Calculations on Ba2Zn4AlGaPb2 (Amm2) with BEEF-vdW (remark: doubtful) yield a density of states within about 0.2 eV of the Fermi level of 0.408 states/eV per atom.
In the lab, unstrained CuGaS2 (I-42d) shows a volume of 18.75 Å³/atom (diffraction). Calculations on chalcopyrite CuGaS2 (I-42d) (+1.5% biaxial strain in the (001) plane) with DFT-r2SCAN yield a volume of 18.8 Å³ per atom.
Calculations on Al2NP (Cm) with DFT-PBEsol yield a volume of 14.7 Å³ per atom.
Calculations on CaCP2 (R-3m) with PET-MAD-S 1.6 (machine-learned potential) yield a bulk modulus of 34 GPa.
Calculations on AgCuAl2S2Te2 (C2) with DFT-r2SCAN yield a volume of 24.1 Å³ per atom.
Calculations on dititanium nitride (P-3m1) ([11-20]–[1-100] shear strain: +3.6%) with DFT (LDA) yield a lowest optical phonon at the zone centre (negative if imaginary) of 192.3 cm⁻¹.
With PBEsol+SOC, we obtain for TiPtO4 (titanium platinum oxide) (I41md) a computed smallest direct gap of 0.665 eV.
Experiment gives CuGaO2 (R-3m) at ambient pressure a band gap of 2.55 eV (powder, optical absorption). With r2SCANh, we obtain for delafossite copper gallium oxide (at 10 GPa) a computed band gap of 2.39 eV.
Calculations on ruthenium monosilicide (C2/m) with vdW-DF-cx yield a density of states within about 0.2 eV of the Fermi level of 0.977 states/eV per atom and a mean Fermi velocity of 2.940 10⁵ m/s.
With SCAN0, we obtain for Ba3Sc4O9 (barium scandium oxide) (R-3m) a computed smallest direct gap of 6.300 eV.
With DFT-PBEsol, we obtain for MgGeAs2 (I-42d) (on the lattice of MgSiAs2) a mean distance to the nearest neighbour of 2.443 Å and a mean distance from the Ge site to its 4 nearest neighbours of 2.401 Å.
Calculations on KLiPdCl6 (P312) (-2.4% biaxial strain in the (11-20) plane) with r2SCAN+D3(BJ) yield an energy relative to the unstrained cell of 2.372 meV/atom and a mean in-plane stress, positive in tension of -0.610 GPa.